First-principles data

compound; symmetry; case; theory; remark; volume per atom [A^3/atom]; observed
SrBi2O6; P-31m; at 9 GPa; PBEsol; -; 14.4; SrBi2O6 (P-31m) at ambient pressure: volume = 15.77 Å³/atom (diffraction)
LaCu4In; F-43m; -2% biaxial strain in the (001) plane; r²SCAN; -; 16.4; -
LiScSSe; No. 9; -; r²SCAN; -; 24.7; -
CaY2Pt2Au; I4mm; -; PBEsol; -; 21.3; -
V₂Co₃; No. 139; P = 16 GPa; MS-B86bl; -; 10.7; -
RbVBr₃; No. 194; -; PBEsol; not the ground state; 29.4; volume = 29.85 Å³/atom (diffraction)
Co₂NiAl; No. 123; P = 6 GPa; EAM (force field); doubtful: it relaxed to a cell whose proportions differ from the given one's by over 8%; 11.8; -
Sr₂BiSbO₆; No. 148; -; vdW-DF; -; 16.1; -
Au₄Li; No. 139; -; r2SCAN+D4+SOC; -; 16.2; -
MgZn₅GeO₈; No. 71; -; PBEsol; -; 10.2; -
YNiZn₄; No. 187; -; LDA; -; 14.8; -
Mn₃Co₄Pb; No. 139; -; PET-OMat-S (machine-learned potential); -; 12.7; -
GeS2; Fdd2; -; PET-OMAD-S (machine-learned potential); -; 27.5; volume = 24.82 Å³/atom (diffraction)
Ta₃Sn; No. 65; -; r²SCAN; -; 18.5; Ta3Sn (Pm-3n): volume = 18.36 Å³/atom (diffraction)
PdAu5; Cmmm; -; r2SCAN+rVV10; -; 16.8; -
Cs₃RbS₂; No. 115; -; PET-OMAD-S (machine-learned potential); -; 41.5; -